Calculated properties

Li5VO4F (space group Cc) by HSE → calculated least direct gap 3.10 eV
Cs2Co3(N3)8 (space group P21/c) by HSE → calculated least direct gap 3.57 eV
thallium magnesium titanium bromide (TlMgTiBr6) (space group Cc) by HSE → calculated least direct gap 2.53 eV, calculated band gap with spin-orbit coupling 2.52 eV
potassium technetium fluoride (KTcF5) (space group C2/c) by HSE → calculated least direct gap 3.51 eV
TlHg2AlBr4 (space group P1) by HSE → calculated least direct gap 2.73 eV, calculated band gap with spin-orbit coupling 2.35 eV, calculated least direct gap with spin-orbit coupling 2.49 eV
C30H34Co2N4O8 (space group P-1) by HSE → calculated least direct gap 3.73 eV
Ba2CuO2F (space group R-3m) by HSE → calculated least direct gap 3.86 eV, calculated band gap with spin-orbit coupling 3.83 eV
PbZnIn2Br6 (space group R-3) by r2SCAN+rVV10 → calculated least direct gap 2.46 eV, calculated band gap with spin-orbit coupling 2.02 eV
barium nickel bromide (Ba2NiBr6) (space group P21/c) by r2SCAN+U+rVV10 → calculated least direct gap 2.84 eV
KEuP4O12 (space group P21) by HSE → calculated least direct gap 3.38 eV
C6H4F3N (space group P212121) by HSE → calculated least direct gap 4.70 eV, calculated band gap with spin-orbit coupling 4.68 eV
Sr(ClO3)2 (strontium chlorate) (space group Fdd2) by HSE → calculated least direct gap 7.25 eV, calculated band gap with spin-orbit coupling 7.10 eV
Ba2HfSeS3 (space group Immm) by HSE → calculated least direct gap 1.63 eV, calculated band gap with spin-orbit coupling 1.48 eV, calculated least direct gap with spin-orbit coupling 1.55 eV
strontium lanthanum iridium oxide (Sr2LaIrO6) (space group C2/m) by HSE → calculated least direct gap 1.44 eV
rubidium manganese vanadium oxide (Rb2MnV2O7) (space group P42/mnm) by r2SCAN+U → calculated least direct gap 2.74 eV
K2HfSe3 (space group C2/m) by HSE → calculated least direct gap 3.02 eV, calculated band gap with spin-orbit coupling 2.69 eV, calculated least direct gap with spin-orbit coupling 2.95 eV
Cd2UF8 (space group I-42m) by r2SCAN+U → calculated least direct gap 1.86 eV, calculated band gap with spin-orbit coupling 1.57 eV
C6H4Cl3N (space group P21) by HSE → calculated least direct gap 4.24 eV, calculated band gap with spin-orbit coupling 4.11 eV
Sr2FeGaO5 (space group Cmc21) by HSE → calculated least direct gap 3.62 eV
C12H14Cl2 (space group P21/c) by HSE → calculated least direct gap 3.06 eV, calculated band gap with spin-orbit coupling 2.93 eV
C12H10Eu2O16 (space group P-1) by r2SCAN+rVV10 → calculated least direct gap 0.31 eV
cesium thallium titanium bromide (CsTlTiBr6) (space group P312) by HSE → calculated least direct gap 2.43 eV, calculated band gap with spin-orbit coupling 2.25 eV, calculated least direct gap with spin-orbit coupling 2.31 eV
tin vanadium fluoride (Sn2VF6) (space group C2/m) by HSE → calculated least direct gap 2.36 eV, calculated band gap with spin-orbit coupling 2.25 eV
bismuth nickel tantalum oxide (BiNiTaO6) (space group P42nm) by HSE → calculated least direct gap 2.67 eV, calculated band gap with spin-orbit coupling 2.64 eV
K2NbBr4F2 (space group C2/m) by r2SCAN+rVV10 → calculated least direct gap 1.42 eV
Ca2MgTeO6 (space group C2/m) by HSE → calculated least direct gap 5.16 eV, calculated band gap with spin-orbit coupling 5.03 eV, calculated least direct gap with spin-orbit coupling 5.16 eV
sodium lanthanum yttrium telluride (Na3LaY2Te6) (space group C2/m) by r2SCAN+rVV10 → calculated least direct gap 2.07 eV, calculated band gap with spin-orbit coupling 1.33 eV
VMoO5 (vanadyl molybdate) (space group P1) by HSE → calculated least direct gap 2.01 eV; vs measured: VMoO5 (P4/n): band gap = 1.6 eV (photoacoustic spectroscopy)
Pb2VO2F5 (space group P-1) by r²SCAN → calculated least direct gap 2.86 eV, calculated band gap with spin-orbit coupling 2.77 eV
C15H12BrFN2O4 (space group P1) by HSE → calculated least direct gap 3.94 eV, calculated band gap with spin-orbit coupling 3.90 eV
Na2W2O7 (sodium ditungstate) (space group Cmc21) by HSE → calculated least direct gap 3.85 eV, calculated band gap with spin-orbit coupling 3.53 eV, calculated least direct gap with spin-orbit coupling 3.80 eV
LiAgTeCl6 (space group P-31c) by HSE → calculated least direct gap 3.28 eV, calculated band gap with spin-orbit coupling 2.89 eV, calculated least direct gap with spin-orbit coupling 3.07 eV